Computed values

- NaIrS2 (P-3m1, no. 164): evGW0@PBEsol calculated band gap Eg 1.91 eV
- Mg2ZrTiO6 (P4/mmm): GW (G0W0 from r2SCAN) calculated band gap Eg 1.72 eV
- Sr2SnTe3 (P-3m1, no. 164): GW (G0W0 from r2SCAN) calculated band gap Eg 2.14 eV
- AlGaS2Te (Pmm2, no. 25), [100], [001] shear strain component = +1.5%: r2SCAN+rVV10 calculated band gap Eg 2.62 eV
- Ta2Se3 (P21/m, no. 11), biaxially strained by -1.5% in the (100) plane: HSE06 calculated band gap Eg 0.00 eV
- CoPtAgCu (Pmm2): HSE06 calculated band gap Eg 0.00 eV
- Al5Ga3N4As4 (R3m): r2SCAN calculated band gap Eg 0.00 eV
- Au4Ag3CdIn (P1, no. 1): HSEsol calculated band gap Eg 0.00 eV
- Mn2FeSn3 (Cmmm, no. 65): r2SCAN calculated band gap Eg 0.00 eV
- TaTi2S4Se2 (P3m1), on the lattice of TaHf2S4Se2: rev-vdW-DF2 calculated band gap Eg 0.00 eV
- Kr (krypton) (P63/mmc, no. 194), pressure: 1 GPa: TASK calculated band gap Eg 11.43 eV [observed: Kr (solid, Fm-3m) at ambient pressure: band gap 11.62 eV (4.2 K, exciton absorption series limit)]
- Nb2Sn3Ge (Fdd2, no. 43), ε_[001] = -1.2%, uniaxial: HSE06 calculated band gap Eg 0.00 eV
- CrMo4Ni (P3m1, no. 156), constrained to the WMo4Ni lattice: BEEF-vdW calculated band gap Eg 0.00 eV
- HgAl4As4Se (R3m, no. 160), constrained to the HgGa4As4Se lattice: HSE06 calculated band gap Eg 1.92 eV
- AlB3As4 (R3m), on the lattice of AlB3P4: r2SCAN calculated band gap Eg 0.00 eV
- Al2GaP2As (I4mm), +1% biaxial strain in the (110) plane: r2SCAN calculated band gap Eg 0.00 eV
- AgGaTe2 (I-42d): CAM-B3LYP calculated band gap Eg 3.45 eV [observed: band gap 1.32 eV (chalcopyrite, direct)]
- CoSe2 (cobalt diselenide) (C2/m, no. 12): LDA calculated band gap Eg 0.00 eV [observed: CoSe2 (Pa-3): band gap 0 eV (a metal, no gap)]
- Si3As4 (P-43m), -4.5% uniaxial strain along [111]: PBEsol (remark: doubtful: the gap is so narrow that the bands may be crossed or inverted) calculated band gap Eg 0.09 eV
- SiO2 (silica) (Ama2, no. 40): TASK calculated band gap Eg 8.80 eV [observed: SiO2 (quartz, P3121): band gap 9.0 eV (approximate)]
- Nb2WAl (P4/mmm, no. 123): LDA+SOC calculated band gap Eg 0.00 eV
- C3H9Br2IS (C2/c, no. 15), pressure: 2 GPa: PBEsol calculated band gap Eg 2.28 eV
- ZrPdAuIn (F-43m, no. 216), biaxially strained by +1% in the (111) plane: PBEsol+DMFT calculated band gap Eg 0.00 eV
- SnCd4S2Te3 (I4mm): r2SCAN calculated band gap Eg 0.00 eV
- NiIrCu6 (P4/mmm, no. 123), biaxially strained by +2% in the (001) plane: WC calculated band gap Eg 0.00 eV
- BaNi4O7 (P63/m), on the lattice of BaFe4O7: PBEsol calculated band gap Eg 0.00 eV
- Mg2AlBiO6 (R3): HSE06 calculated band gap Eg 3.24 eV
- Au4Ni (I4/mmm), on the lattice of Pd4Ni: r2SCAN calculated band gap Eg 0.00 eV
- Zr2RuPt3Si4 (P-4m2), at 15 GPa: M06-SX calculated band gap Eg 0.00 eV
- La2YBiTe2 (Imm2, no. 44), ε_[001] = +1.2%, uniaxial: HSE12 calculated band gap Eg 0.00 eV
- KSbI4 (C2/m, no. 12), biaxially strained by +0.75% in the (100) plane: evGW0@r2SCAN calculated band gap Eg 2.81 eV
- Hf5In4Al (P4/mmm, no. 123): HSE12s+SOC calculated band gap Eg 0.00 eV